{"compound": "Mn₆FePtN₂", "space_group": "P4/mmm", "method": "PET-OMat-S (machine-learned potential)", "elastic constant C44 [GPa]": 53.39, "Poisson's ratio (Hill average)": 0.260, "longitudinal speed of sound in a polycrystal [km/s]": 4.427, "transverse speed of sound in a polycrystal [km/s]": 2.522, "elastic Debye temperature [K]": 369.6}
{"compound": "InBNP", "space_group": "P3m1", "method": "DFT (PBEsol)", "elastic constant C44 [GPa]": 48.85, "Poisson's ratio (Hill average)": 0.263, "longitudinal speed of sound in a polycrystal [km/s]": 6.793, "transverse speed of sound in a polycrystal [km/s]": 3.852, "elastic Debye temperature [K]": 532.8}
{"compound": "ZrSSe", "space_group": "P3m1", "method": "MACE-MPA-0+D3(BJ) (machine-learned potential)", "elastic constant C44 [GPa]": 7.92}
{"compound": "CoCu", "space_group": "P6₃/mmc", "method": "MACE-MPA-0 (machine-learned potential)", "elastic constant C44 [GPa]": 55.76, "Poisson's ratio (Hill average)": 0.317, "longitudinal speed of sound in a polycrystal [km/s]": 5.452, "transverse speed of sound in a polycrystal [km/s]": 2.824, "elastic Debye temperature [K]": 417.7}
{"compound": "In₄Se₃S", "space_group": "P3m1", "method": "PET-MAD-S 1.6+D3(BJ) (machine-learned potential)", "elastic constant C44 [GPa]": 10.04}
{"compound": "Sc₂Ru₃Pd₃C₂", "space_group": "P-4m2", "method": "PET-OMat-S (machine-learned potential)", "elastic constant C44 [GPa]": 23.55, "Poisson's ratio (Hill average)": 0.378, "longitudinal speed of sound in a polycrystal [km/s]": 5.455, "transverse speed of sound in a polycrystal [km/s]": 2.415, "elastic Debye temperature [K]": 336.2}
{"compound": "RuCo₃Si₈", "space_group": "R-3m", "method": "PET-OMat-S (machine-learned potential)", "elastic constant C44 [GPa]": 68.67, "Poisson's ratio (Hill average)": 0.331, "longitudinal speed of sound in a polycrystal [km/s]": 6.792, "transverse speed of sound in a polycrystal [km/s]": 3.412, "elastic Debye temperature [K]": 479.3}
{"compound": "SrZrS2F2", "space_group": "P4mm", "method": "SevenNet-0 (machine-learned potential)", "elastic constant C44 [GPa]": 35.27}
{"compound": "MnAs₂O₆", "space_group": "P-31m", "method": "PET-OMat-S (machine-learned potential)", "elastic constant C44 [GPa]": 41.03, "Poisson's ratio (Hill average)": 0.286, "longitudinal speed of sound in a polycrystal [km/s]": 6.558, "transverse speed of sound in a polycrystal [km/s]": 3.590, "elastic Debye temperature [K]": 536.2}
{"compound": "V₃Te₄", "space_group": "P6₃/m", "method": "MACE-MPA-0 (machine-learned potential)", "remark": "doubtful: it relaxed to a cell whose proportions differ from the given one's by over 8%", "elastic constant C44 [GPa]": 33.90, "Poisson's ratio (Hill average)": 0.196, "longitudinal speed of sound in a polycrystal [km/s]": 3.114, "transverse speed of sound in a polycrystal [km/s]": 1.915, "elastic Debye temperature [K]": 213.8}
{"compound": "WC-type CrC", "space_group": "P-6m2", "method": "MACE-MPA-0 (machine-learned potential)", "elastic constant C44 [GPa]": 101.9, "Poisson's ratio (Hill average)": 0.311, "longitudinal speed of sound in a polycrystal [km/s]": 8.397, "transverse speed of sound in a polycrystal [km/s]": 4.394, "elastic Debye temperature [K]": 726.4}
{"compound": "B2 cobalt aluminide", "method": "DFT-LDA", "elastic constant C44 [GPa]": 159.7, "Poisson's ratio (Hill average)": 0.243, "longitudinal speed of sound in a polycrystal [km/s]": 7.573, "transverse speed of sound in a polycrystal [km/s]": 4.410, "elastic Debye temperature [K]": 656.4, "measured": "Debye temperature = 630 K (calorimetric, adiabatic low-temperature calorimetry)"}
{"compound": "Ga5AlP4As2", "space_group": "P3m1", "method": "GFN1-xTB (tight binding)", "elastic constant C44 [GPa]": 30.11}
{"compound": "rock-salt HfN", "space_group": "Fm-3m", "method": "DFT-LDA", "elastic constant C44 [GPa]": 130.7, "Poisson's ratio (Hill average)": 0.256, "longitudinal speed of sound in a polycrystal [km/s]": 6.197, "transverse speed of sound in a polycrystal [km/s]": 3.550, "elastic Debye temperature [K]": 525.6, "measured": "C44 = 150 GPa (295 K, neutron scattering), Poisson's ratio = 0.25 (cubic), Debye temperature = 421 K (B1, calorimetric, computed per mole of metal atoms, not per mole of all atoms, low-temperature specific heat)"}
{"compound": "GaB2AsSb2", "space_group": "P3m1", "method": "PET-OMat-S (machine-learned potential)", "elastic constant C44 [GPa]": 34.93, "Poisson's ratio (Hill average)": 0.298, "Vickers hardness (empirical estimate) [GPa]": 5.238, "longitudinal speed of sound in a polycrystal [km/s]": 4.609, "transverse speed of sound in a polycrystal [km/s]": 2.471, "elastic Debye temperature [K]": 302.9}
{"compound": "Bi₃Te₂Se", "space_group": "P3m1", "method": "GFN1-xTB (tight binding)", "elastic constant C44 [GPa]": 28.68}
{"compound": "Pt3Al", "space_group": "Pm-3m", "system": "on the lattice of Pt3Ga", "method": "DFT (PBE)", "elastic constant C44 [GPa]": 102.5, "Poisson's ratio (Hill average)": 0.317, "longitudinal speed of sound in a polycrystal [km/s]": 4.381, "transverse speed of sound in a polycrystal [km/s]": 2.267, "elastic Debye temperature [K]": 304.3}
{"compound": "GeSSe", "space_group": "P3m1", "method": "DFT-LDA", "elastic constant C44 [GPa]": 11.96}
{"compound": "Mn₃Co₂Ni", "space_group": "P-3m1", "method": "SevenNet-0 (machine-learned potential)", "elastic constant C44 [GPa]": 26.38}
{"compound": "face-centered cubic silver", "method": "DFT-LDA", "elastic constant C44 [GPa]": 58.19, "measured": "C44 = 46.1 GPa (single crystal)"}
{"compound": "Ba₂GaTaO₆", "space_group": "P4/mmm", "method": "MACE-MPA-0 (machine-learned potential)", "elastic constant C44 [GPa]": 94.32, "Poisson's ratio (Hill average)": 0.247, "longitudinal speed of sound in a polycrystal [km/s]": 5.842, "transverse speed of sound in a polycrystal [km/s]": 3.384, "elastic Debye temperature [K]": 465.8}
{"compound": "Ga₄AlP₅", "space_group": "I-4", "method": "MACE-MPA-0 (machine-learned potential)", "elastic constant C44 [GPa]": 53.07, "Poisson's ratio (Hill average)": 0.285, "Vickers hardness (empirical estimate) [GPa]": 6.313, "longitudinal speed of sound in a polycrystal [km/s]": 6.156, "transverse speed of sound in a polycrystal [km/s]": 3.377, "elastic Debye temperature [K]": 407.1}
{"compound": "Ga₇AlSb₂As₆", "space_group": "R3", "method": "GFN1-xTB (tight binding)", "elastic constant C44 [GPa]": 30.60, "Poisson's ratio (Hill average)": 0.272, "Vickers hardness (empirical estimate) [GPa]": 4.548, "longitudinal speed of sound in a polycrystal [km/s]": 4.174, "transverse speed of sound in a polycrystal [km/s]": 2.335, "elastic Debye temperature [K]": 273.3}
{"compound": "HfNbN2", "space_group": "P-6m2", "method": "MACE-MPA-0 (machine-learned potential)", "elastic constant C44 [GPa]": 97.99, "Poisson's ratio (Hill average)": 0.287, "longitudinal speed of sound in a polycrystal [km/s]": 6.759, "transverse speed of sound in a polycrystal [km/s]": 3.694, "elastic Debye temperature [K]": 545.6}